Zr₃Ti₂Pt₃ in P6₃/mcm, No. 193, point defect Zrᵢ⁰, 32-atom cell, from the pure elements by DFT (PBEsol) => E_f 2.50 eV
SrCuMnGe₂(100) in I4̄m2, No. 119, 8.4 Å film by DFT (r2SCAN) => E_vac − E_F 3.82 eV
Mg₂Zn₆Se₃STe₄ in Fmm2, No. 42 by optPBE-vdW => mixing enthalpy with respect to Pmm2 MgZn₃Se₂Te₂ and Pmm2 MgZn₃S₂Te₂ 5.367 meV per atom
Ba4Sr2Ca3 in C2/m, (001) surface, 9.9 Å film by DFT (PBEsol) => density of states within about 0.2 eV of the Fermi energy 1.524 states/eV per atom
PbCdSe₂ in R3m, No. 160, point defect v_Pb⁰, 28-atom cell by hybrid DFT (HSE06) => computed maximum bandgap in the neighbourhood of the Fermi energy 1.875 eV, computed E_LUMO − E_HOMO 0.000 eV
Cu₂In₂Sb in C2/m, No. 12, point defect Ni_Cu, 1 in 12 by DFT (r2SCAN) => a-axis length 9.418 angstrom, b 3.672 angstrom, c lattice constant 6.307 angstrom, mean distance between the dopant and its 8 nearest neighbours 2.648 angstrom, atomic volume change ΔΩ/Ω_0 -0.760 %
SrN₆ in Fddd, No. 70, point defect Si_N (3-fold site), 1 in 36 by DD-RSH-CAM => computed E_LUMO − E_HOMO 3.173 eV, net spin magnetization integrated over the cell 1 μB, maximum spin magnetic moment on a single atom 0.332 μB
Ga₄Al₄P₇As in P1, No. 1, point defect Hᵢ⁰, 32-atom cell by DFT (LDA) (remark: doubtful) => net spin magnetization integrated over the cell 0.000 μB, maximum spin magnetic moment on a single atom 0.000 μB
RuPd₈ in I4/mmm, No. 139 by DFT (PBEsol) (remark: doubtful: the cells may be in different spin or electronic states, so their differences needn't come from the stated change) => atomic volume 14.5 Å3/atom
In₂Si₂P₃Br₃, free-standing 2D crystal by HLE16 (remark: doubtful) => E_vac − E_VBM 7.17 eV
VSe₂H in R3m, No. 160, free-standing 2D crystal, 2 layers by HSE06+D3(BJ) => electron affinity χ 4.11 eV
RbNaHg2Br6 in R-3, (11-20) surface, 10.7 Å film by DFT (LDA) (remark: doubtful: it includes the strain energy of another functional's geometry) => surface energy σ 0.19 J m-2
Ta2Ti4SnPb in C2 by hybrid DFT (HSE06) => computed energy band gap 0.00 eV
Ti₄NbCN₄ in I4/mmm, No. 139, point defect v_N⁰ (next to 6 Ti), 50-atom cell by hybrid DFT (HSE06) => density of states within about 0.4 eV of the Fermi energy 0.329 states/eV per atom
InGa3TeSe3 in P1, As substituting for Se (site 6 of 6), 1 in 12 by r²SCAN+D3(BJ) (remark: doubtful: the moment doesn't fit the electron count, so bands are partly filled on this k-mesh) => net spin magnetization integrated over the cell 0.556 μB, maximum spin magnetic moment on a single atom 0.054 μB
ScZrSi in P4/nmm, No. 129, point defect v_Zr⁰, 24-atom cell by r²SCAN+SOC => density of states within about 0.4 eV of the Fermi energy 0.801 states/eV per atom
Ba2Ir3O8 in C2/m by MACE-MPA-0 (machine-learned potential) => bulk modulus B_0 101 GPa
Ti3RuZn2, (101) film, about 9 Å thick ({310} on the underlying cubic axes) by PBEsol+DMFT => maximum dynamically screened moment of a d shell in the paramagnetic state 0.591 μB, max. instantaneous d moment 1.839 μB, ratio of the quasiparticle effective mass to the band mass 1.308
ZrTi₂SnSe₈, free-standing 2D crystal by DFT (PBEsol) => density of states within about 0.4 eV of the Fermi energy 0.299 states/eV per atom
Y₂Ti₂O₅S₂(101) in I4/mmm, No. 139, 11.1 Å film by DFT (PBEsol) => E_vac − E_VBM 4.87 eV
TaTe₂ in R3m, No. 160 by r²SCAN+D3(BJ) => computed energy band gap 0.00 eV; vs observed: TaTe2 (C2/m): band gap = 0 eV (metallic, no gap)
FePd₆Zn₅(100) in C2/m, No. 12, 19.6 Å film by BEEF-vdW => magnetic moment 0.28 μ_B/atom
WRhNi₆(100) in I4/mmm, No. 139, 9.1 Å film by hybrid DFT (HSE06) => magnetic moment 0.53 μ_B/atom
La₂TiZnBiAsO₂ in I2₁2₁2₁, No. 24 by DFT (r2SCAN) => computed energy band gap 0.00 eV